We ran r2SCAN meta-GGA on Ba2InNbO6 in P4/mmm (remark: doubtful) and found that its mean electron mass is 0.48 m_e. When K4Cd2CS2 in P4/mmm, no. 123 (under an applied pressure of 1.5 GPa) is calculated with DFT (PBE), the volume is 26 Å³/atom. We ran DFT (PBE) on LaLuF6 in P2/m, no. 10 and found that its computed band gap is 6.5 eV. We ran PBE0@PBE on Pb2BiNbO6 in Pmm2, no. 25 and found that its computed band gap is 3.0 eV. When MoSSe in P-6m2, no. 187 (+3.6% biaxial strain in (0001), no Poisson relaxation) is calculated with GFN1-xTB (tight binding) (remark: doubtful: it relaxed to a cell whose proportions differ from the given one's by over 8%), the energy relative to the unstrained cell is 25.01 meV/atom and the mean in-plane stress, positive in tension is 5.494 GPa. We ran DFT (PBE) on LaGaBi2O6 in R3, no. 146 and found that its elastic constant C33 is 85.02 GPa, its elastic constant C44 is 38.29 GPa, its Poisson's ratio (Hill average) is 0.334, its longitudinal speed of sound in a polycrystal is 4.180 km/s, its transverse speed of sound in a polycrystal is 2.085 km/s and its elastic Debye temperature is 280.5 K. We ran PET-OMat-S (machine-learned potential) on Pt3Cd3SnSb in Pm, no. 6 (+2% biaxial strain parallel to (100)) and found that its volume is 21 Å³/atom. When Sr2HfSnO6 in I4/m, no. 87 (-1.5% biaxial strain in (001), no Poisson relaxation) is calculated with SevenNet-0 (machine-learned potential), the energy relative to the unstrained cell is 6.268 meV/atom and the mean in-plane stress, positive in tension is -4.995 GPa. We ran GFN1-xTB (tight binding) on WMo3S8 in P-6m2 (+1.5% uniaxial strain along [11-20], other dimensions held) (remark: doubtful: it relaxed to a cell whose proportions differ from the given one's by over 8%) and found that its computed smallest direct gap is 0.797 eV. We ran DFT-LDA on Ni10Zn3Si3 in Amm2, no. 38 (+1.5% biaxial strain parallel to (010)) and found that its computed band gap is 0.0 eV. When Ba3Hf3Al2 in P-4m2 (at 6 GPa) is calculated with DFT (PBEsol), the computed band gap is 0.0 eV. We ran EAM (force field) on Fe3CoPd4Ni4 in Pmm2, no. 25 (+1.6% biaxial strain parallel to (001)) and found that its energy relative to the unstrained cell is 2.299 meV/atom and its mean in-plane stress, positive in tension is 1.706 GPa. We ran DFT (PBE) on PdPt2 in P63/mmc (on the lattice of PdNi2) and found that its mean distance to the nearest neighbour is 2.453 Å and its mean distance from the Pt site to its first shell of neighbours is 2.658 Å. We ran GFN1-xTB (tight binding) on WMoSe4 in P-6m2, no. 187 (+2.4% biaxial strain parallel to (0001)) and found that its volume is 20 Å³/atom. We ran r2SCAN meta-GGA on an isolated sheet of PdNb2S3Se3 (both in-plane lattice constants changed by +1.2%) (remark: doubtful) and found that its work function is 5.5 eV. We ran HSE06 hybrid DFT on phenacite-type Ge3N4 and found that its computed band gap is 3.5 eV. When BiInO3 in Pnma, no. 62 (+3% biaxial strain parallel to (001)) is calculated with DFT (PBE), the energy relative to the unstrained cell is 14.65 meV/atom and the mean in-plane stress, positive in tension is 5.445 GPa. We ran r2SCAN meta-GGA on MgSiN2 in P3m1, no. 156 and found that its computed smallest direct gap is 2.141 eV. As measured, MgSiN2 (Pna21) has a smallest direct gap of 6.35 eV (film, optical transmittance). We ran AM05 on an isolated sheet of C (both in-plane lattice constants changed by -1.6%) and found that its lowest optical phonon at the zone centre (negative if imaginary) is 806.4 cm⁻¹. We ran MS2 on Si7C in P-43m, no. 215 (-3% biaxial strain parallel to (001)) and found that its volume is 17 Å³/atom. When MgSc2Si2 in P4mm, no. 99 is calculated with PET-OMAD-S+D3(BJ) (machine-learned potential), the lowest optical phonon at the zone centre (negative if imaginary) is -76.00 cm⁻¹. We ran HSE06 hybrid DFT on K2LiSbI6 in Fm-3m, no. 225 and found that its computed band gap is 2.2 eV. We ran RPBE on zinc-blende AlAs (-0.75% axial strain in the [111] direction) (remark: doubtful: the result may have an error that comes from the set-up or the analysis) and found that its mean electron mass is 0.32 m_e. Measurements on unstrained AlAs (F-43m) find an electron mass of 0.71 m_e (low temperature). When MgCd2ZnSe4 in P3m1, no. 156 is calculated with SevenNet-0+D3(BJ) (machine-learned potential) (remark: without LO-TO splitting), the top optical phonon is 281 cm-1. We ran MACE-MPA-0 (machine-learned potential) on Ga2AlP3 in I-4m2, no. 119 and found that its lowest optical phonon at the zone centre (negative if imaginary) is 91.13 cm⁻¹. We ran DFT (PBEsol) on Sn4SeS3 in Pm-3m (on the lattice of Pb4SeS3) and found that its lowest optical phonon at the zone centre (negative if imaginary) is -93.40 cm⁻¹. When In3AlN3Sb in Pm, no. 6 is calculated with DFT (PBEsol), the mean distance from the Sb site to its 4 nearest neighbours is 2.887 Å. We ran PBE0@PBE on ferroelectric orthorhombic ZrO2 (-1.5% biaxial strain parallel to (001)) and found that its computed smallest direct gap is 6.684 eV. As measured, unstrained ZrO2 (monoclinic, P21/c) has a smallest direct gap of 5.3 eV (electron energy loss spectroscopy). We ran DFT (PBEsol) on CdHgTe2 in P3m1, no. 156 and found that its volume is 34 Å³/atom. When InAlP2 in P3m1, no. 156 (+1% biaxial strain parallel to (0001)) is calculated with GW (G₀W₀@PBE), the computed band gap is 1.9 eV. In the lab, In0.5Al0.5P (zincblende random alloy, F-43m) shows a smallest direct gap of 2.6 eV (film, low-temperature optical absorption). When hcp Tm in P63/mmc (-2% uniaxial strain along [11-20]) is calculated with DFT (PBEsol) (remark: doubtful), the energy relative to the unstrained cell is 1.262 meV/atom. We ran DFT (PBE) on Na5LiS6 in Amm2, no. 38 (-2.25% biaxial strain in (001), no Poisson relaxation) and found that its hole mass (harmonic mean over directions) is 0.945 m_e, its energy relative to the unstrained cell is 4.637 meV/atom and its mean in-plane stress, positive in tension is -1.597 GPa.